DFT results

1. HfN [P63/mmc]: DFT (r2SCAN) volume 11.9 Å³ per atom [experiment: HfN (Fm-3m): volume 11.53 Å³/atom (diffraction)]
2. LaIr₃GeSi [#191], under biaxial strain of -1.5% in the (0001) plane: PET-OMat-S (machine-learned potential) energy relative to the unstrained cell 8.205 meV/atom, mean in-plane stress, positive in tension -5.114 GPa
3. HfTa₂NbC₄ [#139]: PET-MAD-S 1.6 (machine-learned potential) shear modulus (Hill average) 159.2 GPa, Young's modulus (Hill average) 395.8 GPa, elastic constant C11 604.6 GPa, elastic constant C12 85.64 GPa, elastic constant C13 79.89 GPa, elastic constant C33 613.3 GPa
4. zinc chloride (ZnCl₂) [#33], -0.8% [010] uniaxial strain: DFT (PBEsol) volume 25.2 Å³ per atom [experiment: unstrained ZnCl2 (P21/c): volume 25.10 Å³/atom (diffraction)]
5. rock salt titanium nitride [#225]: DFT (r2SCAN) density of states within about 0.2 eV of the Fermi level 0.411 states/eV per atom, mean Fermi velocity 7.252 10⁵ m/s, shear modulus (Hill average) 200.0 GPa, Young's modulus (Hill average) 490.8 GPa, elastic constant C11 619.5 GPa, elastic constant C12 139.9 GPa [experiment: shear modulus 192 GPa (cubic), Young's modulus 450 GPa (298 K), C11 631 GPa (cubic), C12 165 GPa (cubic)]
6. GaAl₅P₃As₃ [#156], under biaxial strain of -1% in the (0001) plane: DFT (PBEsol) lowest optical phonon at the zone centre (negative if imaginary) 47.50 cm⁻¹, mean electronic relative permittivity 9.293, long-wavelength refractive index (mean over directions) 3.048, birefringence (extraordinary less ordinary index) 0.018
7. InBP₂ [#160], under biaxial strain of +2% in the (0001) plane: DFT-LDA energy relative to the unstrained cell 6.088 meV/atom, mean in-plane stress, positive in tension 2.892 GPa
8. Mo₂SSe₂Te [#156]: rev-vdW-DF2 volume 20.8 Å³ per atom
9. PbSrTi₂O₆ [#225]: DFT (r2SCAN) (remark: doubtful) hole mass (harmonic mean over directions) 1.031 m_e
10. hexagonal Laves phase HfAl₂: DFT (r2SCAN) lattice constant a 5.222 Å, lattice constant c 8.652 Å, density 7.557 g/cm³, mean distance to the nearest neighbour 2.738 Å, shortest distance from Hf to its first shell of neighbours 3.064 Å, longest distance from Hf to its first shell of neighbours 3.216 Å [experiment: a = 5.241, c = 8.674 Å (powder X-ray diffraction), density 7.532 g/cm³ (X-ray)]
11. B1 potassium fluoride, 7.5 GPa: DFT (PBEsol) computed band gap 7.01 eV [experiment: KF (rock-salt, Fm-3m) at ambient pressure: band gap 11.0 eV (approximate)]
12. GaAl₂BN₄ [#156], 6 GPa: DFT (PBEsol) change in volume -2.582 %